Computed values

At the GW (G0W0 from PBE) level, Mo2Se3Te in P3m1 (-3% biaxial strain in the (0001) plane) (remark: doubtful) shows a theoretical lowest direct band-gap energy E_dir of 1.558 eV. In the lab, Mo2Se3Te (alloy, P63/mmc) shows an optical gap of 1.42 eV (1 layer, photoluminescence peak).

At the r²SCAN level, Pb₃Y₂Cd₃ in P6̄m2, No. 187 shows a N(E) within ~0.2 eV of E_F of 0.408 states/eV per atom.

At the GGA-PBEsol level, CsCl-type RuSi shows a theoretical density of 8.697 g/cc, a mean nearest-neighbour distance of 2.521 Å, a cell parameter a of 2.911 Å and a ⟨d⟩ from the Ru site to its 8 NNs of 2.521 Å. Experiment gives it a density of 8.5 g/cm³ (β, B2) and a = 2.9 Å (α, CsCl type).

According to GGA-PBEsol, KLaBiTaO6 in P4mm has a volume per atom of 16 Å^3/atom.

According to GGA-PBE, SnSiGe₂ in Pmm2, No. 25 (at 4 GPa) has a cell parameter a of 4.074 Å, a unit-cell parameter b of 4.111 Å, a unit-cell parameter c of 5.799 Å, a theoretical density of 4.993 g/cc, a mean nearest-neighbour distance of 2.468 Å and a d_min(Ge–first shell) of 2.425 Å.

According to LDA, Zn₁₇Th₂ in R3̄m, No. 166 has a theoretical bandgap of 0.0 eV.

According to PET-OMat-S (machine-learned potential), BiHfCaSrO₆ in F4̄3m, No. 216 has a volume per atom of 15 Å^3/atom.

According to GGA-PBEsol, CaFeSi2O6 in C2/c (+1% biaxial strain in the (100) plane) has a maximum local spin moment of 3.403 Bohr magnetons, a strain energy of 1.213 meV/atom and an average in-plane stress (tensile positive) of 1.734 GPa.